In the lab, GdZn (Pm-3m) shows a saturation moment per atom of 3.35 μB (CsCl type). At the DFT (PBE) level, CsCl-type GdZn shows a net magnetic moment of 3.74 μB per atom.

Measurements on BiMnO3 (C2/c) find a band gap of 0.9 eV (monoclinic distorted perovskite, powder, soft X-ray emission and absorption). According to HSE06 hybrid DFT, BiMnO3 (space group C2/c) has a band gap by HSE06 of 0.31 eV.

According to r2SCAN meta-GGA, Pa2Ru3Os2B4 (space group Fmmm) (remark: the magnetic order is undecided) has a net magnetic moment of 0.00 μB per atom.

According to r2SCAN meta-GGA, Re6BeB2 (space group I4/mcm, tetragonal) has a net magnetic moment of 0.00 μB per atom.

At the r²SCAN+rVV10 level, Li2Zn(CO3)2 (space group R-3, rhombohedral) shows a formation energy of -1.84 eV per atom.

According to r2SCAN meta-GGA, LaY2Ge6 (space group P42/nmc, tetragonal) has a formation energy of -0.67 eV per atom.

At the r²SCAN+rVV10 level, LaPI6 (space group R3, rhombohedral) (no spin) shows a volume of 40.8 Å³ per atom.

At the r2SCAN meta-GGA level, MgIrB (space group P6222, hexagonal) shows a net magnetic moment of 0.00 μB per atom.

At the r2SCAN meta-GGA level, GdLuAsS (space group R3m) shows a density of 8.14 g/cm³, a cohesive energy of 5.52 eV/atom and a states at Fermi level of 0.31 per eV per atom.

At the DFT (PBE) level, CsSrBi (space group P4/nmm, tetragonal) shows a volume of 51.4 Å³ per atom.

As measured, GeI2 (P-3m1) has a band gap of 2.59 eV (optical measurement). At the HSE06 hybrid DFT level, germanium(II) iodide (GeI2) (space group P63mc, hexagonal) shows a calculated least direct gap of 2.62 eV.

According to r2SCAN meta-GGA, CaIr2In9 (space group P6/mmm) has a net magnetic moment of 0.00 μB per atom.

According to r2SCAN meta-GGA, Sc2Pd2In (space group Immm, orthorhombic) has a volume of 19.3 Å³ per atom.

According to r2SCAN meta-GGA, Al3PSe3 (space group Pmm2) has a volume of 23.7 Å³ per atom.

At the r²SCAN+rVV10 level, MgBe2N2 (space group I4/mmm) shows a density of 2.20 g/cm³, an energy above competing phases of 442 meV/atom and a cohesive energy of 4.65 eV/atom.

At the HSE06 hybrid DFT level, SrCdHf2O6 (space group R3, rhombohedral) shows a calculated band gap of 4.45 eV.